Calculations on tetragonal Al₂NP [P4̄m2, no. 115] with PBE+D3(BJ) yield a V/N of 14.7 Å3/atom. With r2SCAN+D3(BJ)-ATM+SOC, we obtain for trigonal AlB₅N₆ [P3m1, no. 156] a V/N of 10.4 Å3/atom. Experiment gives OsSb2 (Pnnm) a volume of 21.26 Å³/atom (diffraction). Calculations on marcasite-type OsSb₂ with r2SCAN yield a V/N of 21.7 Å3/atom. Calculations on tetragonal Zn₂STe [P4̄m2, no. 115] with PBEsol yield a V/N of 23.3 Å3/atom. Calculations on tetragonal MnFeSb [P4/nmm, no. 129] with PET-OMat-S (machine-learned potential) yield a V/N of 16.2 Å3/atom. In the lab, BaB2TiO6 (R-3) shows a volume of 11.92 Å³/atom (diffraction). With WC, we obtain for dolomite-type BaB₂TiO₆ a V/N of 11.9 Å3/atom. Experiment gives TiO2 (P42/mnm) a volume of 10.41 Å³/atom (diffraction). Calculations on trigonal TiO₂ [P3₁21, no. 152] with GFN1-xTB (tight binding) yield a V/N of 17.0 Å3/atom. Calculations on HfW7N8 [Cmmm] with r2SCAN yield a V/N of 10.6 Å3/atom. With LDA, we obtain for orthorhombic RuNiGe₂ [Pmc2₁, no. 26] a V/N of 13.5 Å3/atom. Experiment gives unstrained AlSb (F-43m) a volume of 28.86 Å³/atom (diffraction). With LDA, we obtain for wurtzite AlSb [P63mc] (+2.25% biaxial strain in the (0001) plane) a V/N of 29.8 Å3/atom. Calculations on orthorhombic CdCuO₂ [Pmc2₁, no. 26] with PBEsol yield a V/N of 12.7 Å3/atom. With AM05+U, we obtain for orthorhombic CaPbTi₂O₆ [Pmm2, no. 25] (remark: doubtful: it relaxed to a cell whose proportions differ from the given one's by over 8%) a V/N of 12.2 Å3/atom. With PBE+D3, we obtain for rhombohedral AuGaTe₂ [R3̄m, no. 166] (at 1 GPa) a V/N of 24.0 Å3/atom. With PBE+D3(BJ), we obtain for rhombohedral MoW₃S₈ [R3m, no. 160] a V/N of 17.3 Å3/atom. With PW91, we obtain for monoclinic PdZnP₄ [Pc, no. 7] a V/N of 17.7 Å3/atom. Calculations on trigonal Sc₂InN₃ [P3̄m1, no. 164] with PBEsol yield a V/N of 11.6 Å3/atom. With PBE, we obtain for orthorhombic In₂GaNAs₂ [Imm2, no. 44] a V/N of 22.4 Å3/atom. In experiments on unstrained AgBiSe2 (R-3m), the volume is 24.77 Å³/atom (diffraction). Calculations on β-AgBiSe₂ (ε_biax = -1.2% in the (112̄0) plane) with PBE yield a V/N of 25.0 Å3/atom. Calculations on L21 CrFe₂Al with PET-OMat-S (machine-learned potential) yield a V/N of 11.3 Å3/atom. With r2SCAN, we obtain for monoclinic YScBN₃ [Pm, no. 6] a V/N of 12.9 Å3/atom. Calculations on hexagonal V₄InC₃ [P6₃/mmc, no. 194] with PET-OMAD-S (machine-learned potential) yield a V/N of 10.8 Å3/atom. With PBEsol, we obtain for AlGaO3 [R3c] a V/N of 9.1 Å3/atom. Calculations on PdNiSi [P-62m] (+4.5% uniaxial strain along [0001]) with PET-OMat-S (machine-learned potential) yield a V/N of 12.9 Å3/atom. Calculations on orthorhombic Sc₂In₃AlN₆ [Pmmm, no. 47] with r2SCAN yield a V/N of 11.6 Å3/atom. With PET-OMat-S (machine-learned potential), we obtain for monoclinic Ir₂Pd₂Si₃Ge [Pm, no. 6] a V/N of 15.1 Å3/atom. Calculations on SnSiO4 [I-4] with MACE-MPA-0 (machine-learned potential) yield a V/N of 18.6 Å3/atom. Experiment gives Se (P21/c) a volume of 29.81 Å³/atom (299 K, diffraction). With PBEsol, we obtain for cubic Se [Pm3̄m, no. 221] a V/N of 21.5 Å3/atom. With PBE, we obtain for monoclinic Ta₂WCN₂ [Pm, no. 6] (ε_biax = -1.2% in the (010) plane) a V/N of 11.2 Å3/atom. When TaC (Fm-3m) is measured, the volume is 11.04 Å³/atom (diffraction). With r2SCAN, we obtain for zinc-blende TaC a V/N of 13.9 Å3/atom. With PBE, we obtain for hexagonal Ni₂Au₂CdGe [P6̄m2, no. 187] a V/N of 15.6 Å3/atom. In experiments on NiSi (Pnma), the volume is 12.10 Å³/atom (diffraction). With PET-OMat-S (machine-learned potential), we obtain for hexagonal NiSi [P6₃/mmc, no. 194] a V/N of 15.3 Å3/atom. Calculations on trigonal SnW₂MoS₈ [P3m1, no. 156] with PBE+D3(BJ) yield a V/N of 18.4 Å3/atom.